Simulation summary

vdW-DF-cx gives Ge₄N₄OS (Cm, No. 8) (-2% biaxial strain in the (001) plane) a calculated energy gap of 2.91 eV.
r²SCAN predicts that platinum monosilicide (PtSi) (Pmmn, No. 59) (at 8 GPa) has a DOS near EF (about ±0.2 eV) of 0.112 states/eV per atom.
PBEsol gives MoTiCN (R3m, No. 160) a formation energy from the elements of -0.87 eV per atom.
r²SCAN predicts that VNb₃Se₈ (P3m1, No. 156) has a net magnetization of 0.15 μB per atom.
revPBE predicts that rock salt zirconium(III) nitride has a DOS near EF (about ±0.2 eV) of 0.343 states/eV per atom, an average electron speed at the Fermi level of 9.964 10⁵ m/s, a VRH shear modulus G of 148.1 GPa, an aggregate Young's modulus Y (VRH) of 369.1 GPa, a single-crystal elastic constant C11 of 512.6 GPa and a single-crystal elastic constant C12 of 107.0 GPa. Experiment gives it a shear modulus of 153 GPa (rock salt, average shear modulus), a Young's modulus of 510 GPa (fcc), a C11 of 471 GPa (295 K, neutron scattering) and a C12 of 88 GPa (295 K, neutron scattering).
r²SCAN predicts that AlB₃N₂P₂ (P3m1, No. 156) (+1.2% biaxial strain in the (0001) plane) has a DOS near EF (about ±0.2 eV) of 0.167 states/eV per atom.
LDA gives Hf₂AlInO₆ (P4/mmm, No. 123) a calculated energy gap of 0.00 eV.
MACE-MPA-0+D3(BJ) (machine-learned potential) gives IrSb3 (Im-3) (+0.8% uniaxial strain along [111]) an energy difference ΔE with respect to the unstrained lattice of 0.741 meV atom⁻¹ and a stress along the uniaxial loading direction (positive for tension) of 1.187 GPa.